We ran PBEsol on BaIrPtO$_6$ in No. 149 and found that its net moment is 0.26 μB per atom. We ran PBEsol0 on B20 RuGe in P213 and found that its computed widest gap near the Fermi level is 1.242 eV and its computed gap between filled and empty levels is 1.242 eV. Measurements on it find a band gap of 0.15 eV (B20 cubic, ceramic, electrical resistivity). When the (10-10) surface of Mn2AlO6 in P-31m (16.3 Å film) is calculated with r2SCAN, the surface energy is 2.06 J/m². We ran EV93 on ScCoFeGe$_2$ in No. 119 and found that its computed band gap is 0.00 eV. We ran HSE06 on Ag4Hg2SiGeSe4Te4 in C2 and found that its volume is 29.3 Å³ per atom. When the neutral point defect Va$_{\mathrm{Li}}$ in LiSc$_2$NbN$_4$ in No. 42 (simulation box of 32 atoms) is calculated with HSE06, the computed widest gap near the Fermi level is 0.947 eV and the computed gap between filled and empty levels is 0.000 eV. We ran r2SCAN on the RuP$_3$ (001) surface in No. 2 (3.6 Å thick film) and found that its mean distance to the nearest neighbour is 2.227 Å, its distance between the film's outermost nuclei is 3.050 Å and its shortest distance between two atoms is 2.223 Å. We ran r²SCAN+SOC on the Cu$_2$HgSiSeTe$_3$ (010) surface in No. 8 (8.5 Å thick film) (remark: doubtful: it includes the strain energy of another functional's geometry) and found that its surface energy is 0.42 J/m². When Mn$_5$ZnGa$_2$ in No. 139 is calculated with HSE06, the net moment is 2.18 μB per atom. When the Y$_4$AgZn (110) surface in No. 123 (12.5 Å thick film) is calculated with PBEsol, the work function is 3.13 eV. When the Cr$_2$Ta$_2$C$_3$ (110) surface in No. 12 (8.6 Å thick film) is calculated with PET-OMat-S (machine-learned potential), the surface energy is 2.68 J/m². We ran r²SCAN-L on YPd$_4$Sb$_2$ in No. 136 and found that its density of states within about 0.4 eV of the Fermi level is 0.509 states/eV per atom. When the neutral point defect Va$_{\mathrm{In}}$ (site 1 of 3) in In$_3$Ga$_5$P$_6$As$_2$ in No. 160 (vs. pure elements, 48 atoms/cell) is calculated with MACE-MPA-0 (machine-learned potential), the defect formation energy is 2.69 eV. We ran r²SCAN+rVV10 on the Ca$_2$NiCuSn$_4$ (110) surface in No. 38 (7.8 Å thick film) and found that its density of states within about 0.2 eV of the Fermi level is 0.602 states/eV per atom. We ran r2SCAN on TiCu$_9$ in No. 12 and found that its density is 8.604 g/cm³, its mean distance to the nearest neighbour is 2.534 Å, its lattice constant a is 8.107 Å, its lattice constant b is 3.602 Å, its lattice constant c is 8.192 Å and its β of the conventional cell is 90.69 °. When Pd3Au5 in Cmmm is calculated with PET-OMAD-S (machine-learned potential), the bulk modulus is 175 GPa. When Fe$_2$BiSbO$_8$ in No. 71 is calculated with HSE06 (remark: not the ground state), the largest spin moment on one atom is 4.215 μB and the energy of mixing from FeBiO4 and FeSbO4 in the Cmmm structure is 3.544 meV/atom. When a slab cut parallel to the (110) plane of La$_4$Sc (~8 Å slab cut parallel to {100} of the cubic parent structure, with Gd occupying the outermost La sites) is calculated with HISS, the computed band gap is 0.00 eV. When the Rh$_3$Pd (110) surface in No. 123 (3.8 Å thick film) is calculated with r²SCAN+SOC, the work function is 5.10 eV. When Cr$_2$TiHf$_2$N$_5$ in No. 44 is calculated with v2-sregTM, the net moment is 0.45 μB per atom. We ran HSE06 on a neutral O vacancy (next to 1 Ge and 3 Zn) in Zn4SnGeO8 in C2/m (28-atom cell, from the pure elements) (remark: doubtful: it includes the strain energy of another functional's geometry) and found that its defect formation energy is 4.32 eV. We ran PBEsol+U on the Y$_2$NiF$_8$ (001) surface in No. 12 (8.6 Å thick film) and found that its net moment is 0.18 μB per atom. We ran PBEsol on Zn substituting for Cd in CdHgS2 in I-42d (1 in 8) and found that its substitution energy is -0.28 eV. When NaLiTiTeO$_6$ in No. 146 is calculated with LDA (remark: doubtful: it includes the strain energy of another functional's geometry), the energy of mixing from Na2TiTeO6 and Li2TiTeO6 in the R3 structure is 10.22 meV/atom.